Calculated properties

Calculations on tetragonal BaTiO3 (space group P4mm) with DFT (PBE) (remark: doubtful) yield a unit cell dimension c of 4.184 Å. Experimentally, BaTiO3 (P4mm) has a = 3.996, c = 4.029 Å (powder XRD).
Calculations on Sn4TeSSe2 (space group P4/mmm) (2 + 2 superlattice) with DFT (PBE) yield a unit cell dimension c of 24.38 Å.